First-principles data

With revPBE, we obtain for W6PtAl in Pm-3, no. 200 an electronic density of states near the Fermi level (within about 0.2 eV) of 0.417 states/eV per atom.

With MS2, we obtain for Ti4Nb2C3N3 in Pm (-0.8% biaxial strain in the (001) plane) a calculated band gap Eg of 0.00 eV.

Calculations on ZnSnPAs in Pmm2, no. 25 (-0.5% uniaxial strain parallel to [010]) with revPBE+D3(BJ) yield an atomic volume of 23.3 Å³/atom.

Calculations on TaNbSi2C4 in P3m1, no. 156 (P3m1 chemical order, 30% hetero-pairs) with DFT (PBEsol) yield an atomic volume of 12.1 Å³/atom.

With GFN1-xTB (tight binding), we obtain for In3GaN4 in Cm (-1.2% biaxial strain in the (100) plane) a total energy per atom referenced to zero strain of 2.192 meV per atom and an average in-plane stress (tensile positive) of -1.845 GPa.

With PET-OMAD-S (machine-learned potential), we obtain for ScInAl2N4 in P2/m a min. optical phonon freq. at Γ (imag. as negative) of 150.4 1/cm.

With DFT (PBEsol), we obtain for Pb5Ga3 in Pmmm, no. 47 an atomic volume of 25.9 Å³/atom.

Calculations on CdZnTe2 in P3m1 with SCAN yield a calculated lowest direct band-gap energy E_dir of 1.133 eV.

Calculations on CdZnSSe in P3m1, no. 156 ((0001) biaxial strain, ε = -1.2%) with DFT (PBE) yield a lattice parameter a of 4.070 Å, a cell parameter along the c axis of 6.816 Å, a D_calc of 4.904 g cm⁻³, a nearest-neighbor distance averaged over all atoms of 2.433 Å, a shortest S nearest-neighbour distance of 2.349 Å and a distance from sulfur to the furthest atom in its first coordination sphere of 2.538 Å.

Calculations on PtSSe in P3m1, no. 156 (P3m1 chemical order, 60% hetero-pairs) with rev-vdW-DF2 (remark: doubtful: it relaxed to a cell whose proportions differ from the given one's by over 8%) yield a calculated band gap Eg of 0.00 eV.

Calculations on ZrMoN2 in P-6m2 (+3% biaxial strain in the (0001) plane, other dimensions held) with r2SCAN meta-GGA yield an electronic density of states near the Fermi level (within about 0.2 eV) of 0.199 states/eV per atom and an average band velocity magnitude at EF of 2.208 10⁵ m/s.

Calculations on KLaPdO3 in C2/m, no. 12 ((010) biaxial strain, ε = -0.8%) with SevenNet-l3i5 (machine-learned potential) yield an atomic volume of 16.4 Å³/atom. Experiment gives unstrained KLaPdO3 (C2/m) a volume of 15.97 Å³/atom (294 K, diffraction).